{"compound": "VNiSi", "space_group": "F-43m", "method": "r2SCAN", "remark": "doubtful: it includes the strain energy of another functional's geometry", "ΔE_f [eV atom⁻¹]": -0.4}
{"compound": "HfZrMoN3", "space_group": "P3m1", "method": "MACE-MPA-0 (machine-learned potential)", "remark": "without LO-TO splitting", "ω_max(Γ) [1/cm]": 572}
{"compound": "Ga4P2AsSb", "space_group": "Cm", "method": "HSEsol", "calculated smallest valence-to-conduction band gap at the same k-point [eV]": 0.769}
{"compound": "Cd2ZnTe3", "space_group": "Imm2", "system": "-0.75% uniaxial strain along [001]", "method": "PBE0", "calculated energy gap [eV]": 2.4}
{"compound": "α-AlF3", "space_group": "R-3c", "method": "optB88-vdW", "modulus of rigidity (Hill average) [GPa]": 66.49, "E_VRH [GPa]": 133.0, "second-order elastic constant C11 [GPa]": 112.5, "second-order elastic constant C12 [GPa]": -39.49, "second-order elastic constant C13 [GPa]": 35.37}
{"compound": "ZnTlGaO4", "space_group": "R3m", "system": "-1% uniaxial strain along [11-20]", "method": "PBE", "remark": "doubtful", "m_h* (harmonic average over directions) [m_e]": 0.535}
{"compound": "Ti2N2ClBr", "space_group": "Pmm2", "method": "PBE+D3(BJ)", "remark": "doubtful", "m_e* [m_e]": 0.32}
{"compound": "3R-MoSSe", "space_group": "R3m", "method": "PBE+D3(BJ)", "unit-cell parameter a [angstrom]": 3.216, "lattice constant c [angstrom]": 18.39, "volumetric mass density [g/cm3]": 6.259, "average nearest-neighbor distance ⟨d_NN⟩ [angstrom]": 2.444}
{"compound": "3R-silver gallate", "measured": "highest zone-centre phonon 674 cm⁻¹ (3-layer polytype, powder, Raman)", "method": "PET-OMat-S+D3(BJ) (machine-learned potential)", "remark": "without LO-TO splitting", "ω_max(Γ) [1/cm]": 638}
{"compound": "lanthanum yttriate", "space_group": "P3m1", "system": "+1% uniaxial strain along [0001]", "method": "PBEsol", "unit-cell parameter a [angstrom]": 3.771, "lattice constant c [angstrom]": 17.87, "volumetric mass density [g/cm3]": 6.243, "average nearest-neighbor distance ⟨d_NN⟩ [angstrom]": 2.332, "shortest Y–neighbor distance in the first coordination shell [angstrom]": 2.224, "largest Y–ligand distance in the first coordination shell [angstrom]": 2.557}
{"compound": "CrPC", "space_group": "R-3m", "method": "rev-vdW-DF2", "density of electronic states g(E) within roughly 0.2 eV on either side of the Fermi level [states/eV per atom]": 0.665}
{"compound": "TaVN2", "space_group": "P-6m2", "system": "P-6m2 order with 33% unlike pairs", "method": "PBEsol", "density of electronic states g(E) within roughly 0.4 eV on either side of the Fermi level [states/eV per atom]": 0.554, "relative energy E_rel (reference: P3m1 ordering) [meV atom⁻¹]": 15.05}
{"compound": "MoO3", "system": "sheet", "method": "revPBE", "calculated smallest valence-to-conduction band gap at the same k-point [eV]": 2.779}
{"compound": "Sn2GeSiO8", "space_group": "Pmmm", "system": "+2% biaxial strain in the (100) plane, other dimensions held", "method": "rSCAN", "calculated energy gap [eV]": 1.6}
{"compound": "TiNbAl6", "space_group": "C2/m", "method": "LDA", "volume per atom [Å3/atom]": 15}
{"compound": "NaInSe2", "space_group": "R-3m", "system": "+2.4% uniaxial strain along [1-100]", "method": "HSE06@PBE", "calculated smallest valence-to-conduction band gap at the same k-point [eV]": 1.965}